Calculated properties

ordered Cd0.5Zn0.5S (P-4m2, no. 115) (at p = 1.5 GPa) was studied in HSEsol, where its calculated band gap equals 2.5 eV. CoMnAs (P4/nmm, no. 129) was studied in PBEsol, where its ΔHf equals -0.2 eV per atom. Within PBEsol, B2 AlPd (Pm-3m, no. 221) (+1% (110) biaxial strain, out-of-plane dimension fixed) is found to have an average DOS within approximately ±0.2 eV of the Fermi level of 0.314 states/eV per atom, an avg. Fermi velocity vF of 10.60 10⁵ m/s, an elastic strain energy of 3.241 meV/atom and a mean in-plane stress (negative in compression) of 3.571 GPa. zinc telluride (F-43m, no. 216) (under biaxial strain of +3% in the (001) plane) was studied in HSE06@PBE, where its calculated Eg^dir equals 1.931 eV. Experiment gives unstrained ZnTe (F-43m) a band gap of 2.26 eV. CdSCl (P21/m, no. 11) was studied in PBE+D3(BJ), where its ΔHf equals -0.7 eV per atom. PbTa2S6 (C2/m, no. 12) was studied in PBE+D3(BJ), where its average DOS within approximately ±0.2 eV of the Fermi level equals 0.240 states/eV per atom. Within PBEsol, ordered AlP0.25As0.75 (Cm, no. 8) (under biaxial strain of -0.75% in the (001) plane) is found to have a mh* (harmonic average over directions) of 0.348 m0, an elastic strain energy of 1.087 meV/atom and a mean in-plane stress (negative in compression) of -1.012 GPa. Within PBEsol, Sn2Cu3Ni3 (Pm, no. 6) (under +1.5% shear between [010] and [001]) is found to have a nearest-neighbor distance averaged over all atoms of 2.555 Å, a minimum distance from Sn to its nearest neighbors of 2.603 Å and a longest Sn–neighbour distance in the first coordination sphere of 2.734 Å. Within EAM (force field), Al2AgCo2Ni (P-4m2, no. 115) (remark: doubtful: it relaxed to a cell whose proportions differ from the given one's by over 8%) is found to have a K0 of 86 GPa. Within PBE, NaFeNb2O6 (P4/mmm) (at 5 GPa) is found to have an atomic volume of 12 Å^3/atom. GaSb3Se2Te4 (Pm, no. 6) was studied in PBE+D3(BJ), where its theoretical density equals 6.470 g/cc, its nearest-neighbor distance averaged over all atoms equals 2.821 Å, its a equals 7.138 Å, its length of lattice vector b equals 4.097 Å, its c-axis length equals 9.897 Å and its angle β between the conventional lattice vectors a and c equals 102.0 °. TiSi3O8 (Immm, no. 71) was studied in PBEsol, where its effective mass of electrons equals 1.47 m0. Within HSEsol, Ta2S5 (Pmm2, no. 25) is found to have a calculated band gap of 0.0 eV. Zn2Cd3Se4Te (Cm, no. 8) was studied in PET-OMat-S (machine-learned potential), where its atomic volume equals 28 Å^3/atom. Zr2CO (Imma, no. 74) was studied in PBE, where its theoretical density equals 6.902 g/cc, its nearest-neighbor distance averaged over all atoms equals 2.290 Å, its a equals 6.572 Å, its length of lattice vector b equals 9.337 Å and its c-axis length equals 6.601 Å. Within PBE+D3, caesium telluride (P63/mmc, no. 194) is found to have a C33 of 18.50 GPa and a C44 of 7.02 GPa.